## SbAsN6 (space group #146), uniaxial strain ε = +1% along [11-20]
PBEsol+D3(BJ) results
calculated band-gap energy: 0.80 eV

## B1 zinc oxide, uniaxial strain ε = +0.75% along [001]
mBJ results
calculated band-gap energy: 2.78 eV
expt.: unstrained ZnO (phase not stated): band gap = 3.37 eV (direct, bulk, approximate)

## SrIn2PbCl6 (space group R3)
HLE17 results
calculated band-gap energy: 4.11 eV

## CsLiCdO2 (space group #156)
hybrid DFT (HSE06) results
calculated band-gap energy: 2.55 eV

## Li4Mg2ZnCdAs4 (space group #121)
DD-RSH-CAM results
calculated band-gap energy: 1.86 eV

## cadmium sulphide (space group #160)
hybrid DFT (HSE06) results
calculated band-gap energy: 2.14 eV
expt.: CdS (phase not stated): band gap = 2.4 eV (direct, bulk)

## molybdenum diphosphide (space group #12), pressure: 6 GPa
DFT (PBEsol) results
calculated band-gap energy: 0.00 eV
expt.: MoP2 (orthorhombic Cmc21) at ambient pressure: band gap = 0 eV (metallic, no gap)

## SrPtBi2 (space group Cmmm)
HISS results
calculated band-gap energy: 0.00 eV

## Au3VSSe3 (space group R3m), on the lattice of Ag3VSSe3
PBEsol+U results
remark: doubtful: the gap is so narrow that the bands may be crossed or inverted
calculated band-gap energy: 0.09 eV

## Y2Cu3Al (space group Cm)
DFT (PBEsol) results
calculated band-gap energy: 0.00 eV

## RbNa2Bi (space group #225)
DFT (LDA) results
remark: doubtful: the gap is so narrow that the bands may be crossed or inverted
calculated band-gap energy: 0.08 eV

## anatase titanium dioxide
GFN1-xTB (tight binding) results
calculated band-gap energy: 1.72 eV
expt.: band gap = 3.2 eV (anatase)

## AgGeP2 (space group #122)
hybrid DFT (HSE06) results
calculated band-gap energy: 0.00 eV

## InGaAl2Sb4 (space group #25)
hybrid DFT (HSE06) results
calculated band-gap energy: 1.12 eV

## rutile MgF2 (space group P42/mnm), started as Pnnm
r²SCANh results
calculated band-gap energy: 9.19 eV
expt.: band gap = 12.2 eV

## aluminium monoxide (space group #139)
GW (G₀W₀@PBEsol) results
calculated band-gap energy: 4.15 eV

## Li2SrO2 (space group P-3m1)
B3PW91 results
calculated band-gap energy: 6.13 eV

## HfSSe (space group P63mc)
SG4 results
calculated band-gap energy: 0.71 eV

## In3AlAs3Sb (space group Pmm2)
mBJ results
calculated band-gap energy: 0.54 eV

## Ga2AlBP4 (space group #156)
DFT (LDA) results
calculated band-gap energy: 0.68 eV

## Au2Te2Se (space group #12)
DFT (PBEsol) results
calculated band-gap energy: 0.00 eV

## GaBNSb (space group #156), +3.6% biaxial strain in (0001), no Poisson relaxation
hybrid DFT (HSE06) results
calculated band-gap energy: 0.00 eV

## NbAu5 (space group #10)
hybrid DFT (HSE06) results
calculated band-gap energy: 0.00 eV

## InGeTe2 (space group #166)
vdW-DF results
calculated band-gap energy: 0.00 eV

## SrAsH (space group #11)
GW (G₀W₀@r²SCAN) results
calculated band-gap energy: 1.71 eV

## HfCu2 (space group #191), biaxial ε∥ = +1.5%, (0001) plane
HSEsol results
calculated band-gap energy: 0.00 eV

## Cd2Hg3S3Se2 (space group #44)
GW (G₀W₀@r²SCAN) results
remark: doubtful: differences from other cells or methods may come from unequal k-meshes, smearings or other settings
calculated band-gap energy: 0.37 eV

## Ti2TaSb (space group #123)
hybrid DFT (HSE06) results
calculated band-gap energy: 0.00 eV

## InAl5N4As2 (space group R3)
PBE0 results
calculated band-gap energy: 2.09 eV

## TeSe3O12 (space group P2)
hybrid DFT (HSE06) results
calculated band-gap energy: 2.82 eV

## BAl6Sb3As4 (space group #12)
DFT (PBEsol) results
calculated band-gap energy: 0.00 eV

## Li5NCl2 (space group #71)
DFT (PBEsol) results
calculated band-gap energy: 2.31 eV